4H-carborundum, silver at the silicon position (site 1 of 2), 1 out of 16 | HSE06 hybrid DFT (remark: doubtful) | calculated widest gap in the density of states around EF 1.219 eV | total spin moment ms of the cell 0.500 μ_B | largest local spin magnetic moment μ_spin 0.143 μ_B; vs experiment: undoped SiC (4H polytype, P63mc): band gap = 3.26 eV
K2SrTa2O7 in I4/mmm | DD-RSH-CAM | calculated widest gap in the density of states around EF 4.835 eV | calculated E_gap (HOMO-LUMO) 4.835 eV; vs experiment: band gap = 3.8 eV (powder, diffuse reflectance)
Ba2ZnS3 in #62 | AM05 | calculated widest gap in the density of states around EF 2.107 eV | calculated E_gap (HOMO-LUMO) 2.107 eV; vs experiment: band gap = 3.18 eV (powder, optical absorption spectrum)
Sr2TeI2 in #164 | HSE06+D3(BJ) | calculated widest gap in the density of states around EF 3.517 eV | calculated E_gap (HOMO-LUMO) 3.517 eV
Ga2Se2Te in #109 | GW (G0W0 from r²SCAN) | calculated widest gap in the density of states around EF 2.961 eV | calculated E_gap (HOMO-LUMO) 2.961 eV
BaAgO2 in #123, gold at the silver position (site 1 of 2), dopant: Au, 25% | LAK | calculated widest gap in the density of states around EF 0.491 eV | calculated E_gap (HOMO-LUMO) 0.000 eV
Sr3CoPtO6 in #167, aluminum at the platinum position, 1 out of 4 | HSE06 hybrid DFT (remark: doubtful) | calculated widest gap in the density of states around EF 1.635 eV
wurtzite CdTe in P63mc, Fe substituting for Cd, 1 in 18 | HSE06+SOC (remark: doubtful) | calculated widest gap in the density of states around EF 1.264 eV | calculated E_gap (HOMO-LUMO) 1.264 eV; vs experiment: CdTe (P63mc): band gap = 1.47 eV (film, UV-Vis absorption)
TiSn2Pt2Se10, neutral Se vacancy (next to 1 Pt and 2 Sn) in a sheet, 30-atom cell | HSE06 hybrid DFT | calculated widest gap in the density of states around EF 0.876 eV | calculated E_gap (HOMO-LUMO) 0.000 eV
CdHg2Zn3Se6 in #25, neutral vacant zinc site (site 2 of 3), 24-atom supercell | HSE06 hybrid DFT | calculated widest gap in the density of states around EF 1.057 eV | calculated E_gap (HOMO-LUMO) 0.000 eV
KC2N2I in #12, neutral vacant nitrogen site, 24-atom supercell | HSE06 hybrid DFT (remark: doubtful) | calculated widest gap in the density of states around EF 1.693 eV
pyrite-type SiN2, chlorine at the nitrogen position, 1 out of 16 | RS-DDH | calculated widest gap in the density of states around EF 4.377 eV | calculated E_gap (HOMO-LUMO) 4.377 eV
Ga5NP2As2 in #44, neutral vacant phosphorus site, 30-atom supercell | HSE06 hybrid DFT | calculated widest gap in the density of states around EF 0.490 eV | calculated E_gap (HOMO-LUMO) 0.000 eV
Cd2Hg2ZnS5 in F222 | TM | calculated widest gap in the density of states around EF 0.624 eV | calculated E_gap (HOMO-LUMO) 0.624 eV
Ca3BSbO3 in #194, sulfur at the oxygen position, 1 out of 18 | vdW-DF3-opt1 | calculated widest gap in the density of states around EF 2.140 eV | calculated E_gap (HOMO-LUMO) 2.140 eV
In3Ga2Al2As7 in #1 | TPSSh | calculated widest gap in the density of states around EF 1.065 eV | calculated E_gap (HOMO-LUMO) 1.065 eV
Bi2Ge3O9 in #176, tungsten at the germanium position, 1 out of 6 | rVV10 | calculated widest gap in the density of states around EF 1.715 eV | calculated E_gap (HOMO-LUMO) 1.715 eV
BeZn6S4Te3 in #8 | HSE06 hybrid DFT | calculated widest gap in the density of states around EF 2.001 eV | calculated E_gap (HOMO-LUMO) 2.001 eV
HgZn2S2Te in #156, neutral vacant mercury site, 24-atom supercell | HSE06 hybrid DFT | calculated widest gap in the density of states around EF 1.377 eV | calculated E_gap (HOMO-LUMO) 0.000 eV
AgGaBr2I2 in #1, neutral silver on the iodine site (site 2 of 2), 30-atom supercell | HSE06 hybrid DFT | calculated widest gap in the density of states around EF 3.175 eV | calculated E_gap (HOMO-LUMO) 3.175 eV
LiNbO3-type zinc metatitanate, manganese at the zinc position, dopant: Mn, 12.5% | HSE06 hybrid DFT | calculated widest gap in the density of states around EF 3.111 eV | calculated E_gap (HOMO-LUMO) 3.111 eV | total spin moment ms of the cell 5 μ_B | largest local spin magnetic moment μ_spin 4.521 μ_B; vs experiment: undoped ZnTiO3 (R-3): band gap = 3.06 eV
ScGa2Al3N6 in #156 | r²SCAN+rVV10 | calculated widest gap in the density of states around EF 3.135 eV | calculated E_gap (HOMO-LUMO) 3.135 eV
Zn2GeSiAs4 in #121 | HSE06 hybrid DFT | calculated widest gap in the density of states around EF 0.491 eV | calculated E_gap (HOMO-LUMO) 0.491 eV
Zn4S3Se in #26 | HSE06 hybrid DFT | calculated widest gap in the density of states around EF 2.976 eV | calculated E_gap (HOMO-LUMO) 2.976 eV
InGa5Al2N8 in #115, silicon at the nitrogen position (next to 1 Al and 3 Ga), 1 out of 16 | PBE0 | calculated widest gap in the density of states around EF 1.655 eV | calculated E_gap (HOMO-LUMO) 1.655 eV | total spin moment ms of the cell 1 μ_B | largest local spin magnetic moment μ_spin 0.230 μ_B
Ga4Al2N5P in #8, neutral phosphorus on the gallium site (site 4 of 4), 36-atom supercell | ωB97X | calculated widest gap in the density of states around EF 5.189 eV | calculated E_gap (HOMO-LUMO) 5.189 eV
In2Al2PAs3 in #38, neutral aluminum self-interstitial, 32-atom supercell | HSE06 hybrid DFT (remark: doubtful) | calculated widest gap in the density of states around EF 0.595 eV
InGaTe3 in #1, neutral vacant tellurium site (next to 2 Ga and 1 In), 30-atom supercell | RS-DDH | calculated widest gap in the density of states around EF 1.276 eV | calculated E_gap (HOMO-LUMO) 1.276 eV
CdZn3S2Se2 in #160 | DFT (PBEsol) | calculated widest gap in the density of states around EF 1.210 eV | calculated E_gap (HOMO-LUMO) 1.210 eV
α-germanium(II) selenide, tin at the selenium position, 1 out of 16 | HSE12s+SOC | calculated widest gap in the density of states around EF 0.287 eV | calculated E_gap (HOMO-LUMO) 0.287 eV; vs experiment: undoped GeSe (orthorhombic, Pnma): band gap = 1.16 eV
Cd2ZnSSe2 in #156 | HSE06 hybrid DFT | calculated widest gap in the density of states around EF 1.607 eV | calculated E_gap (HOMO-LUMO) 1.607 eV
Na2LiScCl6 in #146, neutral lithium on the scandium site, 40-atom supercell | HSE06 hybrid DFT (remark: doubtful) | calculated widest gap in the density of states around EF 2.464 eV